DFT results

Task: estimate the DFT (PBEsol) result for tetragonal HfO<sub>16</sub>Si<sub>4</sub>Sn<sub>2</sub>Zr in P-4m2, tetragonal (remark: doubtful: it includes the strain energy of another functional's geometry).
Answer: ΔH<sub>f</sub> -2.67 eV/atom

Task: estimate the PET-OMat-S (machine-learned potential) result for rhombohedral Se<sub>4</sub>TeZn<sub>5</sub>(11-20) surface in R3m, rhombohedral (8.0-Å-thick slab).
Answer: surface energy 0.25 J/m^2

Task: estimate the DFT (PBE) result for rutile-type magnesium fluoride(001) surface (7.7-Å-thick slab).
Answer: mean nearest-neighbor separation 1.935 Å, distance between the top and bottom atomic planes of the slab 6.240 Å and minimum interatomic distance 1.891 Å

Q: What does PW91 give for cubic BiInIr(110) surface in F-43m, cubic (4.6-Å-thick slab)?
A: The vacuum work function is 4.21 eV.

Q: What does r²SCAN+SOC give for a neutral Mo interstitial in W2Mo2S7Te in Cm (24-atom cell, from the pure elements) (remark: doubtful: it includes the strain energy of another functional's geometry)?
A: The defect formation energy is 2.34 eV.

Task: estimate the PET-OMat-S (machine-learned potential) result for rhombohedral perovskite cesium germanium bromide.
Answer: average volume per atom 38.6 A^3/atom

Q: What does MS2 give for Pb<sub>Al</sub> in rhombohedral Al<sub>2</sub>LaO<sub>6</sub>Y in R32, rhombohedral (on 1 of 8 sublattice sites) (remark: doubtful: it includes the strain energy of another functional's geometry)?
A: The substitution energy E<sub>sub</sub> is 9.34 eV.

Q: What does DFT (PBE) give for orthorhombic Ga<sub>2</sub>NP(100) surface in Pmn2<sub>1</sub>, orthorhombic (7.0-Å-thick slab)?
A: The electron affinity is 3.39 eV.

Task: estimate the DFT (PBE) result for the (0001) surface of Hf in P6/mmm (7.1 Å film) (remark: doubtful: it includes the strain energy of another functional's geometry).
Answer: surface energy 1.68 J/m^2

Task: estimate the WC result for neutral V<sub>In</sub> (site 3 of 3) in orthorhombic InN<sub>2</sub>Sc in Pmm2, orthorhombic (supercell size: 24 atoms, reference: pure elements) (remark: doubtful: it includes the strain energy of another functional's geometry).
Answer: defect formation energy 4.66 eV

Q: What does DFT (PBEsol) give for Hf<sub>Y</sub> in rhombohedral BRh<sub>3</sub>Y in R-3m, rhombohedral (on 1 of 7 sublattice sites) (remark: doubtful)?
A: The electronic density of states near the Fermi level (within about 0.4 eV) is 0.498 states/eV per atom.

Q: What does DFT-LDA give for a sheet of Sb2SeTe2 in R3m (1 layer)?
A: The calculated energy gap is 0.82 eV.
Experiment gives bulk Sb2SeTe2 (alloy, R-3m) a band gap of 0.24 eV (300 K, infrared transmission).

Task: estimate the DFT (PBE) result for P<sub>O</sub> (site 2 of 3) in thortveitite-type magnesium pyroarsenate in C2/m, monoclinic (14.3% P doping).
Answer: M<sub>tot</sub> per cell 1.096 μB and highest spin moment of any atom 0.415 μB

Q: What does MACE-MPA-0+D3(BJ) (machine-learned potential) give for neutral H<sub>i</sub> in anticotunnite cesium selenide (Cs-rich limit, 24-atom supercell)?
A: The defect formation energy is 1.04 eV.

Q: What does SevenNet-l3i5+D3(BJ) (machine-learned potential) give for the (100) surface of Cd3F2Br4 in I4/mmm (16.2 Å film)?
A: The surface energy is 0.17 J/m^2.

Task: estimate the SevenNet-l3i5 (machine-learned potential) result for the (11-20) surface of Cd5SSe4 in R3m (8.7 Å film).
Answer: surface energy 0.27 J/m^2

Q: What does DFT (PBE) give for neutral Cu<sub>i</sub> in silicon (supercell size: 32 atoms, reference: pure elements)?
A: The defect formation energy is 1.53 eV.

Task: estimate the revPBE result for the (11-20) surface of CdZnSSe in P3m1 (4.1 Å film).
Answer: calculated E<sub>g</sub>^dir 2.558 eV
As measured, Cd0.5Zn0.5S0.5Se0.5 (wurtzite, P63mc) has a band gap of 2.45 eV (film, 300 K, optical transmission).

Task: estimate the DFT (PBEsol) result for orthorhombic Ge<sub>2</sub>Si<sub>2</sub>TiV in F222, orthorhombic.
Answer: Debye characteristic temperature from elastic data 602.8 K

Task: estimate the PET-OMAD-S (machine-learned potential) result for rhombohedral Ga<sub>2</sub>PSb in R3m, rhombohedral.
Answer: average volume per atom 24.1 A^3/atom

Task: estimate the r²SCAN+rVV10 result for neutral Co<sub>Ni</sub> (next to 4 Mn and 8 Ni) in tetragonal CoFeMnNi<sub>5</sub> in P4/mmm, tetragonal (32-atom simulation cell).
Answer: electronic density of states near the Fermi level (within about 0.4 eV) 0.589 states/eV per atom, spin polarization near the Fermi level -45.37 %, M<sub>tot</sub> per cell 47.44 μB and highest spin moment of any atom 3.435 μB

Q: What does MS2 give for a nanosheet of rhombohedral tantalum disulfide in R-3m, rhombohedral (3-layer stack) (remark: doubtful: the differences between the cells may be largely numerical noise or rounding)?
A: The electronic density of states near the Fermi level (within about 0.2 eV) is 0.466 states/eV per atom.

Task: estimate the DFT-LDA result for monoclinic As<sub>2</sub>BrIW<sub>2</sub> in Pm, monoclinic (remark: doubtful: it includes the strain energy of another functional's geometry).
Answer: enthalpy of mixing ΔH<sub>mix</sub> from the Pm end members WAsI and WAsBr 12.95 meV/atom

Q: What does PET-OMAD-S (machine-learned potential) give for orthorhombic AsInPt<sub>2</sub> in Pmn2<sub>1</sub>, orthorhombic?
A: The ΔH<sub>f</sub> is -0.38 eV/atom.

Q: What does DFT (PBE) give for monoclinic As<sub>2</sub>GaIn(100) surface in C2, monoclinic (21.1-Å-thick slab)?
A: The electron affinity is 4.47 eV.

Q: What does r2SCAN meta-GGA give for I<sub>Te</sub> (site 2 of 3) in monoclinic Cd<sub>2</sub>S<sub>3</sub>Te<sub>3</sub>Zn<sub>4</sub> in Cm, monoclinic (on 1 of 9 sublattice sites)?
A: The lattice parameter a is 13.89 Å, the unit-cell edge length b is 4.219 Å, the c-axis length is 11.86 Å, the avg. dopant–NN distance (4 neighbors) is 2.884 Å and the ΔV<sub>atom</sub>/V<sub>atom</sub> is 1.290 %.

Q: What does PET-OMat-S (machine-learned potential) give for rock-salt CrN in Fm-3m (remark: not the ground state)?
A: The ΔH<sub>f</sub> is -0.44 eV/atom.
As measured, it has a formation enthalpy of -0.64 eV/atom (fcc, 298 K).

Task: estimate the DFT (PBE) result for cubic potassium borohydride(110) surface in F-43m, cubic (7.1-Å-thick slab).
Answer: electron affinity 1.33 eV

Q: What does RPBE give for Sn<sub>Ti</sub> in H-phase AlNTi<sub>2</sub> (on 1 of 16 sublattice sites)?
A: The electronic density of states near the Fermi level (within about 0.4 eV) is 0.435 states/eV per atom.

Task: estimate the GFN1-xTB (tight binding) result for zincblende germanium carbide in F-43m, cubic.
Answer: average volume per atom 12.4 A^3/atom

Task: estimate the DFT-LDA result for orthorhombic Al<sub>2</sub>Cl<sub>4</sub>CrMnO<sub>4</sub> in Fmm2, orthorhombic.
Answer: magnetic moment 0.58 μB/atom

Task: estimate the DFT (PBE) result for neutral v<sub>O</sub> (next to 1 V) in orthorhombic HfO<sub>4</sub>V in Pmn2<sub>1</sub>, orthorhombic (24-atom simulation cell) (remark: doubtful: a label or description may not fit the structure that was computed).
Answer: M<sub>tot</sub> per cell 6 μB and highest spin moment of any atom 1.692 μB